Simulation summary

| crystal | symmetry | system | method | remark | result | observed |
|---|---|---|---|---|---|---|
| Si2CO6 | C2, No. 5 | - | PBE0@PBE | - | calculated widest gap near the Fermi level 9.292 eV; calculated gap between filled and empty levels 9.292 eV | - |
| InGaAl2O6 | Cm, No. 8 | neutral aluminum vacancy (4-fold site), 30 atoms/cell | PBE | - | calculated widest gap near the Fermi level 2.038 eV; calculated gap between filled and empty levels 0.052 eV | - |
| Mg2SnSiO6 | R3 | - | HSE06 | - | calculated widest gap near the Fermi level 5.458 eV; calculated gap between filled and empty levels 5.458 eV | - |
| LiC | Immm | - | revPBE+D3(BJ) | - | calculated widest gap near the Fermi level 3.343 eV; calculated gap between filled and empty levels 3.343 eV | - |
| Hf3ZrO8 | Amm2, No. 38 | - | HSE06@PBE | - | calculated widest gap near the Fermi level 6.383 eV; calculated gap between filled and empty levels 6.383 eV | - |
| GeSi3O8 | Pmmm, No. 47 | substitutional chlorine on the oxygen site (site 4 of 4), Cl doping level: 4.17% | r2SCAN | - | calculated widest gap near the Fermi level 3.516 eV; calculated gap between filled and empty levels 0.000 eV | - |
| fluorite-type SrF2 | - | - | HSE06 | - | calculated widest gap near the Fermi level 8.996 eV; calculated gap between filled and empty levels 8.996 eV | - |
| Pb5S2Se3 | C2/m, No. 12 | neutral selenium vacancy (site 2 of 2), 30 atoms/cell | r2SCAN | - | calculated widest gap near the Fermi level 0.393 eV; calculated gap between filled and empty levels 0.384 eV | - |
| MgZnSe2 | P3m1 | - | HSE06@PBE | - | calculated widest gap near the Fermi level 2.564 eV; calculated gap between filled and empty levels 2.564 eV | - |
| orthorhombic perovskite ScAlO3 | - | - | RPBE | - | calculated widest gap near the Fermi level 4.658 eV; calculated gap between filled and empty levels 4.658 eV | - |
| beta-MgCl2 | P-3m1, No. 164 | - | HSE06@PBE | - | calculated widest gap near the Fermi level 6.916 eV; calculated gap between filled and empty levels 6.916 eV | MgCl2 (R-3m): band gap 9.2 eV |
| MgZn2O3 | P3m1 | neutral Zn-on-Mg antisite (site 2 of 2), 36-atom cell | LDA | - | calculated widest gap near the Fermi level 0.981 eV; calculated gap between filled and empty levels 0.981 eV | MgZn2O3 (alloy, P63mc): band gap 3.99 eV (film, optical transmission) |
| Li3PS4 | I-42m | - | r²SCAN+D4 | - | calculated widest gap near the Fermi level 3.274 eV; calculated gap between filled and empty levels 3.274 eV | - |
| Al6Sb4AsP | P2, No. 3 | substitutional silicon on the antimony site (site 1 of 2), 1-in-8 replacement | PBE | - | calculated widest gap near the Fermi level 0.785 eV; calculated gap between filled and empty levels 0.000 eV | - |
| SnGeO4 | I-4m2, No. 119 | substitutional bismuth on the tin site, 1-in-5 replacement | HSE06 | doubtful | calculated widest gap near the Fermi level 0.913 eV; net spin moment of the cell 0.988 μB | - |
| Sn2GeSiO8 | I-4, No. 82 | neutral germanium on the tin site (4-fold site), 24 atoms/cell | LDA | - | calculated widest gap near the Fermi level 1.103 eV; calculated gap between filled and empty levels 1.103 eV | - |
| alpha-B2O3 | - | neutral boron interstitial, 45 atoms/cell | HSE06@PBE | doubtful | calculated widest gap near the Fermi level 2.319 eV | undoped B2O3 (α, hexagonal, P3121): band gap 9.0 eV |
| InS | R3m, No. 160 | - | HSE06@PBE | - | calculated widest gap near the Fermi level 1.456 eV; calculated gap between filled and empty levels 1.456 eV | InS (β, orthorhombic, Pnnm): band gap 2.07 eV (indirect) |
| Mg3ZnO4 | Pmm2 | under +0.75% of biaxial strain in the (010) plane ({0001} on the underlying hexagonal axes) | r²SCAN0 | - | calculated widest gap near the Fermi level 4.583 eV; calculated gap between filled and empty levels 4.583 eV | - |
| Mg2SiGeO6 | R3, No. 146 | substitutional indium on the silicon site, 1-in-4 replacement | PBE | - | calculated widest gap near the Fermi level 4.065 eV; calculated gap between filled and empty levels 0.000 eV | - |
| SiGe5N8 | Pm | neutral Si-on-Ge antisite (site 2 of 5), 28-atom cell | HSE06@PBE | - | calculated widest gap near the Fermi level 4.081 eV; calculated gap between filled and empty levels 4.081 eV | - |
| W2S3Se | P3m1, No. 156 | substitutional phosphorus on the sulfur site (site 3 of 3), 1-in-12 replacement | r2SCAN | - | calculated widest gap near the Fermi level 0.828 eV; calculated gap between filled and empty levels 0.000 eV | - |
| CaSbAsO6 | P312, No. 149 | neutral oxygen vacancy, 27 atoms/cell | HSE06@PBE | - | calculated widest gap near the Fermi level 3.224 eV; calculated gap between filled and empty levels 3.224 eV | - |
| In2Al3As5 | Cm, No. 8 | neutral arsenic on the aluminum site (site 3 of 3), 30 atoms/cell | revPBE | - | calculated widest gap near the Fermi level 0.369 eV; calculated gap between filled and empty levels 0.369 eV | - |